{"formula": "μ-Ta₆Co₇", "case": "nickel on the cobalt site (NiCo) (6-fold site), 1 in every 28 substituted", "xc": "PBEsol", "substitution energy [eV]": -0.02}
{"formula": "S1 Te2 Zn3", "sg": "Imm2", "xc": "HISS", "electron band mass [m0]": 0.16}
{"formula": "Pd4 Si1", "sg": "Fdd2", "xc": "WC", "remark": "doubtful: it includes the strain energy of another functional's geometry", "enthalpy of formation [eV/atom]": -0.39}
{"formula": "Ca1 Rh1 Si1 (100)", "sg": "P4/nmm", "case": "6.1 Å thick film", "xc": "PBEsol", "E_surf [J/m²]": 1.33}
{"formula": "Sb1 Sc3 Se2 (010)", "sg": "C2/c", "case": "17.6 Å thick film", "xc": "HSE06", "work function φ [eV]": 3.61}
{"formula": "Br6 Fr2 Sc1 Tl1", "sg": "Fm-3m", "case": "neutral thallium interstitial (Tlᵢ), 30 atoms/cell", "xc": "r²SCAN+D3(BJ)-ATM", "M_tot per cell [μ_B]": 1, "maximum atom-resolved spin moment [μ_B]": 0.262}
{"formula": "B2 P1 Sb1", "sg": "R3m", "case": "arsenic on the phosphorus site (AsP) (site 2 of 2), 1 in every 18 substituted", "xc": "SOGGA", "remark": "doubtful: it includes the strain energy of another functional's geometry", "substitution energy [eV]": 0.41}
{"formula": "MoIrSi", "sg": "Pnma", "xc": "r2SCAN", "electronic DOS in a window of about ±0.4 eV centered on the Fermi energy [states/eV per atom]": 0.669}
{"formula": "ScInTe2", "sg": "R-3m", "case": "(11-20) surface, 10.4 Å film", "xc": "r2SCAN", "VBM depth below vacuum [eV]": 3.99}
{"formula": "Mg1 Pt2 Zr2", "sg": "P4/mbm", "case": "neutral zirconium monovacancy (VZr), 30 atoms/cell", "xc": "r²SCAN+SOC", "electronic DOS in a window of about ±0.4 eV centered on the Fermi energy [states/eV per atom]": 0.660}
{"formula": "Mo1 S2 Se2 W1", "sg": "Pmm2", "case": "fluorine on the sulfur site (FS) (next to 1 Mo and 2 W), 1 in every 8 substituted", "xc": "HSE06", "calculated maximum bandgap in the neighbourhood of the Fermi energy [eV]": 1.000, "calculated energy separation between the highest filled and lowest empty states [eV]": 1.000, "M_tot per cell [μ_B]": 1, "maximum atom-resolved spin moment [μ_B]": 0.765, "expt.": "Mo1 S2 Se2 W1 (alloy, P63/mmc): optical gap = 1.74 eV (nanostructure, UV-Vis absorbance)"}
{"formula": "Mg5 Ni3 O8", "sg": "R-3m", "case": "neutral oxygen monovacancy (VO) (next to 3 Mg and 3 Ni), 32-atom supercell, referenced to the pure elements", "xc": "r2SCAN", "formation enthalpy [eV]": 5.77}
{"formula": "As1 Ru6 Ti5 (001)", "sg": "Immm", "case": "19.3 Å thick film", "xc": "PBEsol", "calculated band gap Eg [eV]": 0.00}
{"formula": "WPt2", "sg": "Immm", "case": "In substituting for W, 1 in 9", "xc": "HSE06", "substitution energy [eV]": 0.34}
{"formula": "Bi1 Hf2 Ni2 Sb1", "sg": "C2/m", "xc": "N12", "remark": "doubtful: the average over energy may be far from the value at the Fermi level itself, and can even change the other way", "electronic DOS in a window of about ±0.4 eV centered on the Fermi energy [states/eV per atom]": 0.611}
{"formula": "Sn2 Sr1 Zn1 (010)", "sg": "P2₁/m", "case": "11.3 Å thick film", "xc": "PBEsol", "electronic DOS in a window of about ±0.2 eV centered on the Fermi energy [states/eV per atom]": 0.418}